Calculated properties

At the PET-MAD-S 1.6 (machine-learned potential) level, tetragonal TiCu (space group P4/nmm) (-4.5% biaxial strain in the (001) plane, other dimensions held) shows a lowest optical phonon at the zone centre (negative if imaginary) of 208.1 cm⁻¹.

At the WC level, orthorhombic WVN2 (space group Pmm2) (remark: doubtful: it includes the strain energy of another functional's geometry) shows a formation energy of -0.89 eV per atom.

According to PBE+U, hexagonal Rb3MnNi2F9 (space group P63/mmc) has a formation energy of -2.78 eV per atom.

In experiments on GeS (Pnma), the smallest direct gap is 1.6 eV (single crystal, room-temperature absorption). According to revPBE, cubic GeS (space group Fm-3m) (remark: doubtful: the gap is so narrow that the bands may be crossed or inverted) has a calculated smallest direct gap of 0.067 eV.